In2AlAsSb2 [P3m1] | r2SCAN+D3(BJ) | calculated energy band gap: 0.0 eV
Ru4IrNi3 [#42], biaxially strained by -3% in the (010) plane | GGA-PBEsol | V/N: 12 A^3/atom
Sr2HfZrO6 [Pmm2], at 12 GPa | r²SCAN (remark: doubtful) | calculated E_g (direct): 4.388 eV
HfTa2NbN4 [#65], under an applied pressure of 1.5 GPa | GGA-PBE | calculated energy band gap: 0.0 eV
L10 CoPt | PET-OMat-S (machine-learned potential) | total energy with respect to the CsCl structure type: -165.1 meV/atom
TiO2 [#180] | GGA-PBEsol | V/N: 20 A^3/atom [measured: TiO2 (P42/mnm): volume 10.41 Å³/atom (diffraction)]
ordered Ga0.5Al0.5N [#156], biaxially strained by +0.75% in the (0001) plane | GGA-PBE | lattice constant a: 3.195 Å | c-axis lattice parameter: 5.124 Å | density: 4.571 g/cc | avg. NN distance r_NN: 1.927 Å | min. Ga–1NN distance: 1.960 Å | maximum distance from Ga to its first-shell neighbors: 1.986 Å
GeSe, two-dimensional crystal, uniaxial strain ε_xx = +2.4%, x ∥ shortest lattice vector | DFT-LDA | valence band maximum below the vacuum level: 4.8 eV
hexagonal Laves phase NbFe2 | GGA-PBE | V/N: 13 A^3/atom
YInAlN3 [#156] | GGA-PBEsol | bulk elastic modulus: 191 GPa
alpha-quartz SiO2, ε = +3% along [0001], all other strain components zero | GGA-PBE | strain energy per atom: 2.775 meV/atom | applied uniaxial stress (σ > 0 for tension): 2.587 GPa
TaVSe5 [#107] | PBE+U | net spin moment: 0.2 Bohr magnetons per atom
Fe2Co3Ni3 [Pmmm], +1.5% biaxial strain in the (001) plane | GGA-PBE | net spin moment: 1.5 Bohr magnetons per atom
NiZnTi2O6 [R3], -3% uniaxial strain along [1-100] | WC | maximum local spin moment: 1.512 Bohr magnetons
VSnSe4 [P-3m1] | PBE+D3(BJ) | E_form: -0.4 eV per atom
trigonal Se | GGA-PBE (remark: doubtful) | lattice constant a: 4.453 Å [measured: a = 4.364, c = 4.959 Å (hexagonal, 299 K, X-ray diffraction)]
Cs2AgLaCl6 [#225] | GGA-PBEsol | V/N: 32 A^3/atom
AgBiO2 [#26], biaxially strained by -2% in the (001) plane | GGA-PBE | lattice constant a: 4.524 Å | lattice parameter b: 5.845 Å | c-axis lattice parameter: 5.035 Å | density: 8.701 g/cc | avg. NN distance r_NN: 2.268 Å | min. Ag–1NN distance: 2.433 Å
rock-salt CrN | PET-OMat-S (machine-learned potential) (remark: not the ground state) | bulk elastic modulus: 200 GPa [measured: bulk modulus 257 GPa (powder, 300 K, synchrotron X-ray diffraction in a large-volume press)]
HfTaSi4 [#22], +1.2% [100]/[010] shear strain | GGA-PBE | density of states within about 0.2 eV of the Fermi energy: 0.230 states/eV per atom | strain energy per atom: 0.751 meV/atom | shear component of the stress tensor: 1.305 GPa
MoSnS4 [#12] | GGA-PBE | density of states within about 0.2 eV of the Fermi energy: 0.429 states/eV per atom
Nb2MnFe [P4/mmm] | PET-OMat-S (machine-learned potential) | E_form: -0.1 eV per atom
CeTi2Ge2Sb [P4mm] | GGA-PBE | lattice constant a: 4.066 Å | c-axis lattice parameter: 7.870 Å | density: 6.416 g/cc | avg. NN distance r_NN: 2.804 Å
FeMn2Ti2O8 [#64] | PBE+U | net spin moment: 0.3 Bohr magnetons per atom
Li3GaN2 [#141] | PET-OMat-S+D3(BJ) (machine-learned potential) | E_form: -0.5 eV per atom
double perovskite Ba2CaMoO6, biaxially strained by -3% in the (001) plane | PET-OMat-S (machine-learned potential) | V/N: 15 A^3/atom [measured: unstrained Ba2CaMoO6 (Fm-3m): volume 14.71 Å³/atom (diffraction)]
PbSnSe2 [#166] | PET-OMat-S (machine-learned potential) | E_form: -0.5 eV per atom
Sr2AlTaO6 [#123], under an applied pressure of 2 GPa | GGA-PBEsol | calculated E_g (direct): 1.613 eV
Rb2Ni3GeF12 [#166] | PBE+U | E_form: -2.7 eV per atom
GaSbSe3, two-dimensional crystal, in-plane strain: +1%, biaxial | DFT-LDA (remark: doubtful) | density of states within about 0.2 eV of the Fermi energy: 0.253 states/eV per atom
SnMgSe2 [#166] | GGA-PBE | E_form: -0.8 eV per atom
GeSb2SeTe3 [#160], uniaxial strain ∥ [11-20]: -1.5% | optB88-vdW | V/N: 31 A^3/atom